First-principles data

Calculations on the (11-20) surface of Ru3PtAl4 [R-3m] (6.3 Å film) with r2SCAN meta-GGA yield an electron work function of 4.77 eV.

With DFT (PBEsol), we obtain for NaBH3 [P-1] a ΔHf of -0.31 eV atom⁻¹.

Calculations on Co7Pd [P-6m2] with r2SCAN meta-GGA yield an electronic density of states near the Fermi level (within about 0.4 eV) of 0.776 states/eV per atom, a spin polarization ratio near the Fermi energy of -68.21 % and a maximum site-projected spin moment of 1.965 μ_B.

With r2SCAN meta-GGA, we obtain for a (10-10) film of RhPdAs (about 11 Å thick (on the ordered crystal's own axes), with Pt for the outermost Pd) an electronic density of states near the Fermi level (within about 0.2 eV) of 0.366 states/eV per atom.

Calculations on the (100) facet of KAuO2 (potassium aurate(III)) [Cmcm] (10.8 Å slab) with HSE06 hybrid DFT yield an average nearest-neighbour interatomic distance of 2.150 angstrom, a slab thickness between the outermost nuclei of 8.643 angstrom and a min. internuclear distance of 1.987 angstrom.

With DD-r²SCANH, we obtain for Hf2PtS4Se2 [P3m1] a computed largest spacing between adjacent energy levels near the Fermi level of 1.278 eV and a computed energy gap between occupied and unoccupied states of 1.278 eV.

With r²SCAN+rVV10, we obtain for the (010) facet of CaMnF6 [C2/m] (8.6 Å slab) a computed band gap of 1.61 eV.

Calculations on a Pd atom occupying an Al lattice site (PdAl) (next to 8 Al and 4 Rh) in Rh2Al5 [P6_3/mmc] (1 in every 20 substituted) with OFR2 (remark: doubtful: it includes the strain energy of another functional's geometry) yield a substitution energy E_sub of 0.13 eV.

Calculations on the (100) facet of FeIr2Ni [I-4m2] (7.3 Å slab) with DFT-LDA yield an electron work function of 4.89 eV.

Calculations on HfCuGe2 [P4/nmm] with AM05 yield an electronic density of states near the Fermi level (within about 0.4 eV) of 0.361 states/eV per atom.

Calculations on a neutral Nb vacancy (VNb) (site 1 of 4) in Nb15Ru [Pm-3m] (supercell size: 32 atoms) with TM yield an electronic density of states near the Fermi level (within about 0.4 eV) of 1.223 states/eV per atom.

With HISS, we obtain for the (10-10) facet of La6AlTe2 [P-62m] (7.5 Å slab) (remark: doubtful: it includes the strain energy of another functional's geometry) a surface energy γ of 0.66 J m⁻².

With WC, we obtain for the (100) facet of Na5HCl4 [I4/mmm] (3.9 Å slab) a computed band gap of 3.91 eV.

Calculations on SnGe3Si3 [R3m] with MACE-MPA-0 (machine-learned potential) yield a ΔHf of 0.07 eV atom⁻¹.

With r2SCAN meta-GGA, we obtain for a Pb atom occupying an Al lattice site (PbAl) (site 6 of 6) in Al8P7As [Amm2] (1 in every 16 substituted) a substitution energy E_sub of 2.58 eV.

Calculations on NiAu4Cu3 [Pmmm] with HSE06 hybrid DFT yield an electronic density of states near the Fermi level (within about 0.4 eV) of 0.276 states/eV per atom.

Calculations on a neutral Ni self-interstitial (Ni_{i}) in NiNb2S6 [C2/m] (27-atom supercell, referenced to the pure elements) with MACE-MPA-0 (machine-learned potential) (remark: doubtful: it includes the strain energy of another functional's geometry) yield a formation energy E_f of -0.36 eV.

Calculations on a Bi atom occupying a Ge lattice site (BiGe) (site 2 of 3) in BaSrGe3 [C2/c] (1 in every 18 substituted) with HSE06 hybrid DFT yield an electronic density of states near the Fermi level (within about 0.4 eV) of 0.328 states/eV per atom.

With HSE12s, we obtain for Ga4Al2PSb4As [P1] (remark: doubtful: it includes the strain energy of another functional's geometry) a mixing enthalpy with respect to R3 Ga4Al2PAs5 and R3 Ga4Al2PSb5 of 3.855 meV atom⁻¹.

Calculations on a Se atom occupying a P lattice site (SeP) in La4GePTe2 [P2/m] (1 in every 4 substituted) with r²SCAN+SOC (remark: doubtful: it includes the strain energy of another functional's geometry) yield a substitution energy E_sub of -0.88 eV.

Calculations on the (110) facet of chalcopyrite AISe [I-42d] (6.4 Å slab) with SCAN yield a computed band gap of 1.68 eV. In the lab, bulk AgInSe2 (I-42d) shows a band gap of 1.2 eV (powder, optical band gap).

Calculations on alpha-PbO2-type tin(IV) oxide with r²SCAN+D3(BJ)-ATM yield a ΔHf of -1.90 eV atom⁻¹. Experiment gives SnO2 (P42/mnm) a formation enthalpy of -590 kJ/mol.

With HSE12s, we obtain for the (10-10) facet of ScCoGe [P-62m] (22.0 Å slab) an electron work function of 3.47 eV.

Calculations on YPd2Cu [Fmmm] with DFT-LDA yield a computed band gap of 0.00 eV.